Compound, Space group, Functional, Calculated band gap [eV], lab value
Li3Mn4O8, "P43212, No. 96", r2SCAN+U, 1.30, -
AlAs, P63, HSE06 hybrid DFT, 2.43, AlAs (F-43m): band gap = 2.16 eV